Simulation summary

Hg₅S₂Se₂Te [I-4m2], cell parameters taken from Cd₅S₂Se₂Te by DFT (r2SCAN) => calculated band gap 0.00 eV
HfNbC₂ [P4/mmm] by DFT-PBE => lowest optical phonon at the zone centre (negative if imaginary) 185.9 cm⁻¹
SiIn [I-4m2] by rSCAN => density of states within about 0.2 eV of the Fermi level 0.453 states/eV per atom, mean Fermi velocity 10.49 10⁵ m/s
TaNb₂VC₃ [R3m] by DFT-PBE => volume 11.9 Å³ per atom
Zr₂CSn MAX phase by DFT (r2SCAN) => volume 18.1 Å³ per atom
Sb₃NTe₃ [P-62m] by DFT-PBE => lowest optical phonon at the zone centre (negative if imaginary) -74.84 cm⁻¹
β-LiAl by DFT-PBEsol => density 1.793 g/cm³, mean distance to the nearest neighbour 2.733 Å, lattice constant a 6.311 Å, mean distance from the Al site to its 8 nearest neighbours 2.733 Å [experiment: density 1.725 g/cm³ (δ, cubic), a = 6.37 Å (δ, cubic)]
Ba2Mn2Sb2O [P63/mmc], -1% biaxial strain in the (0001) plane by DFT-PBEsol => lattice constant a 4.599 Å, lattice constant c 19.82 Å, density 5.894 g/cm³, mean distance to the nearest neighbour 2.514 Å, shortest distance from Ba to its first shell of neighbours 2.655 Å, longest distance from Ba to its first shell of neighbours 3.486 Å [experiment: unstrained Ba2Mn2Sb2O (P63/mmc): a = 4.71, c = 20.04 Å (diffraction)]
RuGe [Pm-3m] by DFT (LDA) => bulk modulus 251 GPa
CrTiZrN₃ [Imm2], -2% equibiaxial strain in (001) by DFT-PBE => density of states within about 0.2 eV of the Fermi level 0.356 states/eV per atom, spin polarisation near the Fermi level -11.43 %, largest spin moment on one atom 2.028 μB, energy relative to the unstrained cell 12.73 meV/atom, mean in-plane stress, positive in tension -10.11 GPa
Mn₄Si₃Sb₅ [P-4m2] by DFT-PBE => volume 17.7 Å³ per atom
ordered Si₀.₅Ge₀.₅ [P3m1], ε_biax = +1.5% in the (0001) plane, all other strains zero by mBJ => calculated smallest direct gap 1.354 eV
GeMoO₅ [Pmn2₁], [010] axis strained uniaxially by +3% by DFT-PBEsol (remark: doubtful) => energy relative to the unstrained cell 12.14 meV/atom
TiO₂ [P4₂/mnm], cell parameters taken from SnO₂ by hybrid DFT (HSE06) => calculated smallest direct gap 2.908 eV [experiment: unstrained TiO2 (anatase, I41/amd): smallest direct gap 3.5 eV]
TiWC2 [Pmm2] by DFT (r2SCAN) => density of states within about 0.2 eV of the Fermi level 0.711 states/eV per atom, mean Fermi velocity 2.842 10⁵ m/s
ScAl₂ [Fd-3m], cell parameters taken from YAl₂ by PET-OMAD-S (machine-learned potential) => bulk modulus 56 GPa